{"compound": "orthorhombic C3H20N4O10", "space_group": "No. 42", "method": "PET-OMat-S+D3(BJ) (machine-learned potential)", "remark": "without LO-TO splitting", "top zone-centre optical mode [cm^-1]": 3421}
{"compound": "ZnRh7", "space_group": "Fm-3m", "method": "GFN1-xTB (tight binding)", "remark": "without LO-TO splitting", "top zone-centre optical mode [cm^-1]": 220}
{"compound": "LiZn5Ga4", "space_group": "R-3m", "method": "DFT (PBEsol)", "remark": "doubtful: it relaxed to a cell whose proportions differ from the given one's by over 8%; without LO-TO splitting", "top zone-centre optical mode [cm^-1]": 365}
{"compound": "BaC2", "space_group": "C2/m", "experimental value": "BaC2 (I4/mmm): highest zone-centre phonon = 1832 cm⁻¹ (powder)", "method": "DFT (PBEsol)", "remark": "without LO-TO splitting", "top zone-centre optical mode [cm^-1]": 1852}
{"compound": "Pt3Cu5", "space_group": "I-4m2", "method": "EAM (force field)", "remark": "without LO-TO splitting", "top zone-centre optical mode [cm^-1]": 253}
{"compound": "tetragonal Co6IrPt", "space_group": "No. 123", "method": "SevenNet-l3i5 (machine-learned potential)", "remark": "without LO-TO splitting", "top zone-centre optical mode [cm^-1]": 254}
{"compound": "cubic LiTiRhSn", "space_group": "No. 216", "method": "MACE-MPA-0 (machine-learned potential)", "remark": "without LO-TO splitting", "top zone-centre optical mode [cm^-1]": 417}
{"compound": "orthorhombic MnFe2CoNi", "space_group": "No. 42", "method": "DFT (PBEsol)", "remark": "without LO-TO splitting", "top zone-centre optical mode [cm^-1]": 316}
{"compound": "tetragonal Ge5MoRh4", "space_group": "No. 123", "method": "DFT (PBEsol)", "remark": "without LO-TO splitting", "top zone-centre optical mode [cm^-1]": 221}
{"compound": "rhombohedral FrCrSe2", "space_group": "No. 166", "method": "DFT (PBEsol)", "remark": "without LO-TO splitting", "top zone-centre optical mode [cm^-1]": 246}
{"compound": "In3Ga2P4As", "space_group": "I-4m2", "method": "PET-OMAD-S+D3(BJ) (machine-learned potential)", "remark": "without LO-TO splitting", "top zone-centre optical mode [cm^-1]": 354}
{"compound": "orthorhombic MnFe4Pt3Ni4", "space_group": "No. 47", "method": "DFT (PBEsol)", "remark": "without LO-TO splitting", "top zone-centre optical mode [cm^-1]": 269}
{"compound": "monoclinic CuSnSiP3", "space_group": "No. 8", "method": "PET-OMat-S (machine-learned potential)", "remark": "without LO-TO splitting", "top zone-centre optical mode [cm^-1]": 466}
{"compound": "rhombohedral BeCd3S2Te2", "space_group": "No. 160", "method": "DFT (PBEsol)", "remark": "without LO-TO splitting", "top zone-centre optical mode [cm^-1]": 574}
{"compound": "TiMoCN", "space_group": "P4/mmm", "system": "on the lattice of TiZrCN", "method": "optB88-vdW", "remark": "without LO-TO splitting", "top zone-centre optical mode [cm^-1]": 444}
{"compound": "rhombohedral YFe2NiGa4", "space_group": "No. 166", "method": "DFT (PBEsol)", "remark": "without LO-TO splitting", "top zone-centre optical mode [cm^-1]": 263}